MACE-MPA-0 (machine-learned potential) run on TaW2 [Fmmm] (remark: without LO-TO splitting) finished: highest phonon wavenumber at q = 0 (without LO–TO splitting) = 184 cm^-1
PBEsol run on TiSTe, freestanding sheet, in the HfSTe lattice finished: work function Φ = 5.28 eV
PBE run on cubic AlLaO3 [Pm-3m], ε_biax = +3% in the (111) plane finished: conduction-band effective mass = 0.61 m_0
LAK run on Ge3Si3N8 [P-6], +1.6% biaxial strain in the (0001) plane finished: calculated band gap = 3.81 eV
SevenNet-l3i5+D3(BJ) (machine-learned potential) run on TiZr6GeO16 [C2] (remark: without LO-TO splitting) finished: highest phonon wavenumber at q = 0 (without LO–TO splitting) = 752 cm^-1
PBEsol run on GaAu5 [R32] finished: unit cell dimension a = 4.995 Å, unit cell dimension c = 14.02 Å, D_calc = 17.34 g/cm^3, mean NN distance = 2.859 Å
PBEsol run on NiZr2 [I4/mcm], P = 4.5 GPa finished: unit cell dimension a = 6.361 Å, unit cell dimension c = 5.078 Å, D_calc = 7.795 g/cm^3, mean NN distance = 2.646 Å, minimum distance from Ni to its nearest neighbors = 2.539 Å, longest Ni bond length in the first coordination shell = 2.700 Å; vs observed: NiZr2 (I4/mcm) at ambient pressure: density = 7.234 g/cm³ (single crystal, 293 K); NiZr2 (CuAl2 type, I4/mcm) at ambient pressure: a = 6.49, c = 5.27 Å
PBE+U run on CrCd2PO6 [Cmcm] finished: magnetic moment per atom = 0.00 μB per atom
r2SCAN+D3(BJ) run on Hg [R-3m] finished: average DOS within approximately ±0.2 eV of the Fermi level = 0.272 states/eV per atom, avg. Fermi velocity vF = 12.78 10⁵ m/s
rigid-ion Morse (force field) run on Zn3Mg4O7 [Imm2], ε_biax = +1% in the (010) plane finished: strain energy per atom = 1.855 meV/atom, average in-plane stress (tensile positive) = 3.107 GPa
PBE+D4 run on As, freestanding sheet finished: calculated direct gap Eg,dir = 0.369 eV
rigid-ion Morse (force field) run on anatase-type SnO2 [I41/amd], +3% uniaxial strain along [001] finished: strain energy per atom = 5.481 meV/atom, axial stress under uniaxial loading (tensile positive) = 4.350 GPa
SevenNet-0 (machine-learned potential) run on ordered In0.75Al0.25N [P3m1] finished: formation energy per atom = -0.24 eV atom⁻¹
PBEsol run on ZrFe2CaO6 [R32] finished: D_calc = 5.506 g/cm^3, mean NN distance = 1.965 Å, unit cell dimension a = 5.329 Å, unit cell dimension c = 12.47 Å, ⟨d⟩ from the Fe site to its 6 NNs = 1.930 Å
r2SCAN run on Al2GaAsSb2 [Imm2], P = 1.5 GPa finished: wavenumber of the lowest-lying optical phonon at the Brillouin zone centre (negative if imaginary) = 67.89 cm^-1
PBE+D3(BJ) run on AuAlCl4 [C2/m], at 1 GPa finished: mean atomic volume = 21.8 Å^3/atom
PBE0 run on Hf2SrBaO6 [P4/mmm] finished: calculated band gap = 5.85 eV
PW91 run on Lu2BiLaO6 [Pm] finished: calculated band gap = 3.12 eV
PBE run on Sc2PtPd [Fm-3m] finished: average DOS within approximately ±0.2 eV of the Fermi level = 0.681 states/eV per atom, avg. Fermi velocity vF = 5.617 10⁵ m/s
PBE run on anatase (TiO2) finished: mean atomic volume = 11.7 Å^3/atom; vs observed: volume = 11.36 Å³/atom (diffraction)
PBE run on SnNi2Er6 [Immm] finished: unit cell dimension a = 9.192 Å, b = 9.579 Å, unit cell dimension c = 10.07 Å
CHGNet 0.3.0 (machine-learned potential) run on MnInF4 [P-43m] (remark: not the ground state) finished: mean atomic volume = 18.9 Å^3/atom
MACE-MPA-0 (machine-learned potential) run on ordered CuGa0.25Al1.75 [R3m] finished: formation energy per atom = -0.17 eV atom⁻¹
PBE+U run on HfTi2VO8 [Cm] (remark: doubtful) finished: directional harmonic mean hole mass ⟨1/mh*⟩⁻¹ = 2.245 m_0